At the r2SCAN+rVV10 level, Pt1 S4 W1 in P2/m, #10 shows a mean atomic volume of 19.1 Å^3/atom.
According to GGA-PBEsol, GaAlPAs in R3m has an electron effective mass m* of 0.12 m₀.
At the vdW-DF-C09 level, Ge1 S4 Sb2 in R3m, #160 (remark: without LO-TO splitting) shows a highest Γ-point phonon frequency of 295 cm^-1.
According to PBE+D3(BJ), Mo3 S8 W1 in Pmm2, #25 (+2% biaxial strain in the (010) plane, other dimensions held) has an electron effective mass m* of 0.63 m₀.
At the SevenNet-0 (machine-learned potential) level, Sb2 Sr1 Zn2 in P$\bar{3}$m1, #164 shows a mean atomic volume of 28.0 Å^3/atom. As measured, it has a volume of 27.06 Å³/atom (diffraction).
At the MACE-MPA-0 (machine-learned potential) level, Mo1 N2 Ru1 in P$\bar{3}$m1, #164 shows an isotropic shear modulus μ (Hill approximation) of 114.0 GPa, a Young's modulus (Voigt–Reuss–Hill average) of 305.5 GPa, a Γ-point frequency of the computational cell's topmost phonon branch of 487.7 cm^-1, a VRH Poisson's ratio of 0.340, a v$_{L}$ (polycrystal) of 6.987 km/s and a polycrystalline transverse sound velocity of 3.444 km/s.
At the AM05 level, Ni1 Ru2 Zn1 in P4/mmm, #123 shows a mean atomic volume of 12.5 Å^3/atom.
According to rev-vdW-DF2, Bi2 Mn1 Te4 in R$\bar{3}$m, #166 (-1.5% biaxial strain in the (0001) plane) has a mean atomic volume of 31.1 Å^3/atom. As measured, unstrained Bi2 Mn1 Te4 (R-3m) has a volume of 31.69 Å³/atom (diffraction).
At the MACE-MPA-0+D3(BJ) (machine-learned potential) level, α-quartz BeF$_{2}$ in P3$_{1}$21, #152 (+1.5% biaxial strain in the (0001) plane, other dimensions held) (remark: without LO-TO splitting) shows a highest Γ-point phonon frequency of 817 cm^-1.
At the WC level, NiAs-type MgSe in P6$_{3}$/mmc, #194 shows an energy relative to zinc blende of -42.06 meV per atom.
At the GGA-PBEsol level, Ag1 Ga1 S1 Se1 in I2$_{1}$2$_{1}$2$_{1}$, #24 (-1% biaxial strain in the (001) plane) shows a harmonic mean of the directional hole effective masses of 0.222 m₀, an energy difference ΔE with respect to the unstrained lattice of 0.941 meV per atom and an average in-plane stress (tensile positive) of -0.617 GPa.
According to PET-OMat-S (machine-learned potential), Na6 Sn2 Zn1 in C2/m, #12 has a mean atomic volume of 29.0 Å^3/atom. Experiment gives Na6 Sn2 Zn1 (C2/m) a volume of 28.26 Å³/atom (293 K, diffraction).
At the LAK level, Al2 Ca1 Hf1 O6 in P4/mmm, #123 shows a theoretical minimum direct band gap of 3.435 eV.
At the HSE level, Hf2 O9 Pb3 Sn1 in P4/mmm, #123 (on the lattice of Pb3SnTi2O9) shows a theoretical band gap of 3.57 eV.
According to r²SCAN, In1 Pd2 Sr2 in C2/c, #15 has a unit-cell edge length a of 10.47 Å, a b of 6.055 Å, a unit-cell edge length c of 8.366 Å, a density of 6.478 g/cm^3, a mean nearest-neighbour distance of 2.944 Å and a ∠(a, c) of the conventional cell of 103.6 °. Experiment gives it a = 10.487, b = 6.035, c = 8.306 Å (Crystal structure determination, on the paper's own axes).
According to GGA-PBEsol, Co2 Pt1 Rh1 in R$\bar{3}$m, #166 has a DOS within ~0.2 eV of E$_{F}$ of 1.279 states/eV per atom, an avg. Fermi velocity v$_{F}$ of 3.311 10⁵ m/s, a spin polarisation in the vicinity of the Fermi level of -39.88 % and a largest single-site spin moment (m$_{max}$) of 1.851 μ_B.
According to GGA-PBEsol, Ba3 F2 In2 O5 in I4/mmm, #139 has an electron effective mass m* of 0.33 m₀.
According to PET-OMat-S (machine-learned potential), RbLaCuO3 in Imm2 (at 2 GPa) has a mean atomic volume of 15.6 Å^3/atom.
At the MACE-MPA-0 (machine-learned potential) level, As1 Ga1 In1 P1 in R3m, #160 (+0.75% uniaxial strain along [11-20]) shows a mean atomic volume of 25.3 Å^3/atom.
According to GGA-PBEsol, PbSnSSe in R3m has an isotropic shear modulus μ (Hill approximation) of 32.17 GPa, a Young's modulus (Voigt–Reuss–Hill average) of 81.32 GPa, an elastic stiffness constant C$_{11}$ of 97.87 GPa, an elastic stiffness constant C$_{12}$ of 29.52 GPa, an elastic stiffness constant C$_{13}$ of 44.76 GPa and an elastic stiffness constant C$_{33}$ of 82.83 GPa.
At the GGA-PBEsol level, Ca1 Co1 F4 in Cmmm, #65 (remark: without LO-TO splitting) shows a highest Γ-point phonon frequency of 479 cm^-1.
At the PET-OMat-S (machine-learned potential) level, Ba1 Ir6 Si4 Zr1 in P6/mmm, #191 (remark: without LO-TO splitting) shows a highest Γ-point phonon frequency of 490 cm^-1.
According to GLLB-SC, Sr2SnTiO6 in Fm-3m (at 5 GPa) has a theoretical band gap of 5.74 eV.
At the GGA-PBE level, cubic SrTiO$_{3}$ in Pm$\bar{3}$m, #221 shows a density of 4.977 g/cm^3, a mean nearest-neighbour distance of 2.134 Å, a unit-cell edge length a of 3.941 Å and a smallest separation between any titanium atom and another atom of 1.971 Å. Experimentally, SrTiO3 (Pm-3m) has a density of 5.1 g/cm³ (synthetic, specific gravity) and a = 3.91 Å (single crystal, 298 K, (110)-oriented substrate, X-ray diffraction).
At the HSE03 level, Cl4 Ti1 in P2/c, #13 (on the lattice of HfCl4) shows a theoretical band gap of 3.39 eV.
At the revPBE+D3(BJ) level, Cd3 Mg1 S2 Se2 in Amm2, #38 (+2.4% biaxial strain in the (010) plane, other dimensions held) shows a harmonic mean of the directional hole effective masses of 0.328 m₀.
According to HSE06@PBE, Ga3 In1 Se2 Te2 in P3m1, #156 (-2.4% biaxial strain in the (0001) plane, other dimensions held) has a theoretical band gap of 1.06 eV.
At the PET-OMAD-S+D3(BJ) (machine-learned potential) level, Te-I (+3.6% biaxial strain in the (0001) plane) (remark: doubtful: it relaxed to a cell whose proportions differ from the given one's by over 8%) shows a frequency of the lowest Γ-point optical mode (negative values denote imaginary frequencies) of 66.55 cm^-1.
At the r²SCAN level, Ni1 Si1 in Pmmn, #59 (+1.5% biaxial strain in the (001) plane) shows a DOS within ~0.2 eV of E$_{F}$ of 0.276 states/eV per atom and an avg. Fermi velocity v$_{F}$ of 5.962 10⁵ m/s.
According to PET-OMat-S (machine-learned potential), WMo3 in P2/m (remark: without LO-TO splitting) has a highest Γ-point phonon frequency of 250 cm^-1.
At the GGA-PBEsol level, Cu1 Ru1 in R$\bar{3}$m, #166 shows a mean atomic volume of 12.6 Å^3/atom.
According to GGA-PBEsol, Al8As7Sb in Pm (+1.2% uniaxial strain along [010]) has an electron effective mass m* of 0.20 m₀.